tetragonal Ga₅IrTa (#123) | PET-OMat-S (machine-learned potential) | elastic tensor component C44 48.23 GPa | Poisson's ratio (Voigt–Reuss–Hill average) 0.370 | longitudinal wave speed c_L in a polycrystal 4.127 km/s | transverse elastic wave velocity in the polycrystal 1.876 km/s | Θ_D (elastic) 245.4 K
tetragonal ZnIrTi₄ (#123) | PET-OMat-S (machine-learned potential) | elastic tensor component C44 107.0 GPa | Poisson's ratio (Voigt–Reuss–Hill average) 0.289 | longitudinal wave speed c_L in a polycrystal 5.308 km/s | transverse elastic wave velocity in the polycrystal 2.890 km/s | Θ_D (elastic) 381.4 K
trigonal Cu₃Ag₂Co₃ (#156) | EAM (force field) | elastic tensor component C44 31.01 GPa | Poisson's ratio (Voigt–Reuss–Hill average) 0.368 | longitudinal wave speed c_L in a polycrystal 4.377 km/s | transverse elastic wave velocity in the polycrystal 2.000 km/s | Θ_D (elastic) 284.1 K
tetragonal BaLi₂SbP (#107) | PET-OMat-S (machine-learned potential) (remark: doubtful: the cell is unstable against strain in DFT) | elastic tensor component C44 28.41 GPa | Poisson's ratio (Voigt–Reuss–Hill average) 0.138 | longitudinal wave speed c_L in a polycrystal 4.331 km/s | transverse elastic wave velocity in the polycrystal 2.807 km/s | Θ_D (elastic) 318.1 K
TaZr3Mo3Al (R3) | PET-OMAD-S (machine-learned potential) | elastic tensor component C44 69.90 GPa | Poisson's ratio (Voigt–Reuss–Hill average) 0.319 | longitudinal wave speed c_L in a polycrystal 5.068 km/s | transverse elastic wave velocity in the polycrystal 2.612 km/s | Θ_D (elastic) 333.3 K
MoCuZn2 (P4/mmm) | PET-OMAD-S (machine-learned potential) | elastic tensor component C44 93.08 GPa | Poisson's ratio (Voigt–Reuss–Hill average) 0.377 | longitudinal wave speed c_L in a polycrystal 4.860 km/s | transverse elastic wave velocity in the polycrystal 2.163 km/s | Θ_D (elastic) 306.9 K
tetragonal AuNaK₂O (#123) | SevenNet-l3i5+D3(BJ) (machine-learned potential) | elastic tensor component C44 16.15 GPa | Poisson's ratio (Voigt–Reuss–Hill average) 0.256 | longitudinal wave speed c_L in a polycrystal 3.317 km/s | transverse elastic wave velocity in the polycrystal 1.899 km/s | Θ_D (elastic) 215.4 K
tetragonal GaBa₂ (#139) | PET-MAD-S 1.6 (machine-learned potential) | elastic tensor component C44 6.58 GPa | Poisson's ratio (Voigt–Reuss–Hill average) 0.207 | longitudinal wave speed c_L in a polycrystal 2.340 km/s | transverse elastic wave velocity in the polycrystal 1.423 km/s | Θ_D (elastic) 133.3 K
Be2Zn3Se4Te (R3m) | PET-MAD-S 1.6 (machine-learned potential) | elastic tensor component C44 31.33 GPa | Poisson's ratio (Voigt–Reuss–Hill average) 0.261 | longitudinal wave speed c_L in a polycrystal 4.615 km/s | transverse elastic wave velocity in the polycrystal 2.626 km/s | Θ_D (elastic) 311.9 K
rhombohedral AlIn₃As₃Sb (#160) | DFT-PBEsol | elastic tensor component C44 23.51 GPa | Poisson's ratio (Voigt–Reuss–Hill average) 0.293 | H_V (empirical estimate) 3.924 GPa | longitudinal wave speed c_L in a polycrystal 4.111 km/s | transverse elastic wave velocity in the polycrystal 2.223 km/s | Θ_D (elastic) 242.3 K
trigonal ZnHgCdSe₃ (#156) | PET-MAD-S 1.6 (machine-learned potential) | elastic tensor component C44 15.70 GPa | Poisson's ratio (Voigt–Reuss–Hill average) 0.345 | longitudinal wave speed c_L in a polycrystal 3.426 km/s | transverse elastic wave velocity in the polycrystal 1.668 km/s | Θ_D (elastic) 186.0 K
Ba3As6N8O6 (P-3) | SevenNet-0 (machine-learned potential) | elastic tensor component C44 23.80 GPa | highest zone-center phonon frequency of the computed cell 870.0 cm^-1 | Poisson's ratio (Voigt–Reuss–Hill average) 0.296 | longitudinal wave speed c_L in a polycrystal 4.336 km/s | transverse elastic wave velocity in the polycrystal 2.334 km/s | Θ_D (elastic) 309.7 K
rhombohedral W₃V₂Hf₂ (#166) | SevenNet-0 (machine-learned potential) | elastic tensor component C44 14.30 GPa | Poisson's ratio (Voigt–Reuss–Hill average) 0.467 | longitudinal wave speed c_L in a polycrystal 3.917 km/s | transverse elastic wave velocity in the polycrystal 0.974 km/s | Θ_D (elastic) 129.5 K
Pd2InGa (Fm-3m) | DFT-PBEsol | elastic tensor component C44 24.77 GPa | ħω_p (directional average) 7.220 eV | direction-averaged resistivity scaling figure of merit (ρ_0λ) 9.036 10⁻¹⁶ Ω m² | Poisson's ratio (Voigt–Reuss–Hill average) 0.437 | longitudinal wave speed c_L in a polycrystal 4.017 km/s | transverse elastic wave velocity in the polycrystal 1.347 km/s
TaNb4 (I4/m) | PET-MAD-S 1.6 (machine-learned potential) | elastic tensor component C44 15.88 GPa | Poisson's ratio (Voigt–Reuss–Hill average) 0.424 | longitudinal wave speed c_L in a polycrystal 3.655 km/s | transverse elastic wave velocity in the polycrystal 1.326 km/s | Θ_D (elastic) 170.4 K; vs expt.: Nb0.8Ta0.2 (alloy, Im-3m): Debye temperature = 257 K (calorimetric, low-temperature specific heat)
Pb3CdSnTe5 (R3m) | PET-OMAD-S (machine-learned potential) | elastic tensor component C44 26.95 GPa | Poisson's ratio (Voigt–Reuss–Hill average) 0.322 | longitudinal wave speed c_L in a polycrystal 2.852 km/s | transverse elastic wave velocity in the polycrystal 1.461 km/s | Θ_D (elastic) 154.2 K
tetragonal Cu₂MgGeSe₄ (#121) | PET-OMat-S (machine-learned potential) | elastic tensor component C44 31.95 GPa | Poisson's ratio (Voigt–Reuss–Hill average) 0.317 | longitudinal wave speed c_L in a polycrystal 4.249 km/s | transverse elastic wave velocity in the polycrystal 2.199 km/s | Θ_D (elastic) 256.7 K
cubic InCuY₂ (#225) | DFT (r2SCAN) | elastic tensor component C44 39.41 GPa | Poisson's ratio (Voigt–Reuss–Hill average) 0.291 | longitudinal wave speed c_L in a polycrystal 4.260 km/s | transverse elastic wave velocity in the polycrystal 2.314 km/s | Θ_D (elastic) 266.0 K
calcite-type ScBO3 (R-3c) | PET-OMAD-S (machine-learned potential) | elastic tensor component C44 72.55 GPa | highest zone-center phonon frequency of the computed cell 1205 cm^-1 | Poisson's ratio (Voigt–Reuss–Hill average) 0.299 | longitudinal wave speed c_L in a polycrystal 8.822 km/s | transverse elastic wave velocity in the polycrystal 4.723 km/s | Θ_D (elastic) 730.4 K
tetragonal AlInCaTe₄ (#125) | MACE-MPA-0 (machine-learned potential) | elastic tensor component C44 13.45 GPa | highest zone-center phonon frequency of the computed cell 286.4 cm^-1 | Poisson's ratio (Voigt–Reuss–Hill average) 0.287 | longitudinal wave speed c_L in a polycrystal 2.833 km/s | transverse elastic wave velocity in the polycrystal 1.548 km/s | Θ_D (elastic) 158.0 K
trigonal Al₃CoIr₂ (#164) | SevenNet-l3i5 (machine-learned potential) | elastic tensor component C44 54.89 GPa | Poisson's ratio (Voigt–Reuss–Hill average) 0.378 | longitudinal wave speed c_L in a polycrystal 5.310 km/s | transverse elastic wave velocity in the polycrystal 2.349 km/s | Θ_D (elastic) 335.0 K
WCoAl5 (P4/mmm) | PET-OMat-S (machine-learned potential) | elastic tensor component C44 76.83 GPa | Poisson's ratio (Voigt–Reuss–Hill average) 0.292 | longitudinal wave speed c_L in a polycrystal 6.122 km/s | transverse elastic wave velocity in the polycrystal 3.317 km/s | Θ_D (elastic) 446.6 K
rhombohedral MoWTaN₃ (#146) | PET-OMat-S (machine-learned potential) | elastic tensor component C44 150.9 GPa | Poisson's ratio (Voigt–Reuss–Hill average) 0.289 | longitudinal wave speed c_L in a polycrystal 6.691 km/s | transverse elastic wave velocity in the polycrystal 3.646 km/s | Θ_D (elastic) 552.9 K
trigonal Cd₂KRbAs₂ (#164) | PET-OMAD-S (machine-learned potential) | elastic tensor component C44 12.12 GPa | Poisson's ratio (Voigt–Reuss–Hill average) 0.235 | longitudinal wave speed c_L in a polycrystal 3.383 km/s | transverse elastic wave velocity in the polycrystal 1.991 km/s | Θ_D (elastic) 210.3 K